1. TmScF$_{6}$ [No. 174]: r²SCAN atomic volume 11.7 Å3/atom
2. SrPd$_{2}$Zn$_{2}$ [No. 139]: r2SCAN+rVV10 G 22 GPa, Young modulus 62 GPa
3. Sr$_{2}$HfGeO$_{6}$ [No. 87]: r²SCAN ΔE$_{f}$ -3.09 eV atom⁻¹
4. LiFeMo$_{2}$O$_{8}$ [No. 2]: r2SCAN+U maximum on-site magnetic moment 3.99 Bohr magnetons, saturation magnetization 0.00 T, ferromagnetic stabilization energy relative to the lowest competing magnetic order -8 meV per magnetic atom [lab value: ordered moment = 4.23 μB (for Fe, 1.5 K, neutron powder diffraction)]
5. Be$_{4}$ReN$_{5}$ [No. 9], compare: mixture: PBE against the same mixture E(compound) − E(competing-phase mixture) in DFT-PBE 75 meV/atom
6. Mo$_{2}$Ni$_{3}$P [No. 194]: r²SCAN maximum on-site magnetic moment 0.39 Bohr magnetons, saturation magnetization 0.20 T, magnitude of the spin polarisation of the Fermi-level density of states 35 %, ferromagnetic stabilization energy relative to the lowest competing magnetic order 1.2 meV per magnetic atom
7. Cu$_{2}$TeCl$_{6}$ [No. 148]: HSE06 computed energy band gap 2.59 eV
8. Cr$_{4}$Ni$_{3}$PdAs$_{4}$ [No. 6]: r²SCAN maximum on-site magnetic moment 3.25 Bohr magnetons, saturation magnetization 0.86 T, magnitude of the spin polarisation of the Fermi-level density of states 34 %, ferromagnetic stabilization energy relative to the lowest competing magnetic order 71 meV per magnetic atom
9. PbZrF6 [Cmme]: r2SCAN+rVV10 atomic volume 13.8 Å3/atom
10. Li$_{2}$CuF$_{4}$ [No. 15]: r²SCAN atomic volume 10.3 Å3/atom
11. Ac2PtSi3 [P6/mmm]: r²SCAN net spin moment 0.00 μB per atom
12. LiNbO$_{2}$ [No. 166]: r²SCAN density 5.68 g cm⁻³, signed distance to the hull of all other phases (positive above) 29 meV/atom, cohesive energy E$_{c}$ 6.00 eV atom⁻¹
13. In2TiBr6 [P4/mnc]: r2SCAN+rVV10 ΔE$_{f}$ -1.10 eV atom⁻¹
14. SrSnS$_{3}$ [No. 62]: r²SCAN atomic volume 23.0 Å3/atom
15. Sr$_{3}$CoO$_{5}$ [No. 186]: r2SCAN+U density 4.45 g cm⁻³, signed distance to the hull of all other phases (positive above) 42 meV/atom
16. pyrite-type OsTe$_{2}$: r²SCAN compression modulus 139 GPa